LiBi$_2$ (010) in Cmcm, 22.9 Å slab / GGA-PBEsol / calculated band gap 0.0 eV
chalcopyrite silver aluminum ditelluride (110), 8.8 Å slab / HSE06@PBE / calculated band gap 2.1 eV; vs observed: bulk AgAlTe2 (I-42d): band gap 2.27 eV (300 K, room-temperature measurement quoted from Tell et al.)